DFT results

Crystal & Space group & System & Theory & Remark & Result & measured \\
\hline
LiInO2 & P4/mmm & at 15 GPa & rev-vdW-DF2 & - & DOS within ~0.2 eV of E$_{F}$ 0.059 states/eV per atom & - \\
γ-Fe2SiO4 & Fd-3m & -1.5% biaxial strain in the (001) plane & PET-OMat-S (machine-learned potential) & - & average volume per atom 10.2 Å3/atom & unstrained Fe2SiO4 (Fd-3m): volume = 9.98 Å³/atom (293 K, diffraction) \\
InGaN2 & Ima2 & - & GFN1-xTB (tight binding) & - & relative energy E$_{rel}$ (reference: R3m ordering) -12.99 meV atom⁻¹ & - \\
GaIn$_{3}$PSb$_{2}$As & Pm, monoclinic & - & PET-OMat-S (machine-learned potential) & without LO-TO splitting & highest optical phonon frequency at Γ 300 cm⁻¹ & - \\
CuPt-type GaAs$_{0.5}$Sb$_{0.5}$ & - & +3% uniaxial deformation along [0001] & MACE-MPA-0 (machine-learned potential) & - & total energy per atom referenced to zero strain 6.562 meV atom⁻¹; uniaxial stress σ (positive in tension) 2.592 GPa & - \\
ScB7N8 & Cm & +3% uniaxial strain along [010] & PBE+D3(BJ) & - & longest center-to-vertex distance in the B coordination polyhedron 1.655 Å; mean lateral strain ε$_{lat}$ -0.556 % & - \\
SrPbRu2O6 & I-42m & - & MACE-MPA-0 (machine-learned potential) & without LO-TO splitting & highest optical phonon frequency at Γ 557 cm⁻¹ & - \\
Li8GeO6 & P63cm & +3% uniaxial strain along [1-100] & LDA & - & average volume per atom 8.9 Å3/atom & unstrained Li8GeO6 (P63cm): volume = 9.37 Å³/atom (diffraction) \\
Mn2IrCo & C2/m & +3% biaxial strain in the (001) plane, other dimensions held & PBEsol & not the ground state; doubtful & magnetic moment per atom 0.55 μB per atom & - \\
Cu4SbAs & P4mm & +2.25% biaxial strain in the (001) plane & PET-MAD-S 1.6 (machine-learned potential) & - & total energy per atom referenced to zero strain 5.879 meV atom⁻¹; mean in-plane stress σ$_{∥}$ (positive = tensile) 2.590 GPa & - \\
fcc Au & - & - & PBEsol & - & density 19.23 g/cm^3; avg. NN distance r$_{NN}$ 2.887 Å; lattice constant a 4.082 Å; Au-site bond length averaged over the 12 nearest neighbours 2.887 Å & density = 19.3 g/cm³ (pure), a = 4.08 Å (fcc) \\
Sr2ZrTiO6 & Amm2 & - & r²SCAN & - & computed E$_{g}$ 3.32 eV & - \\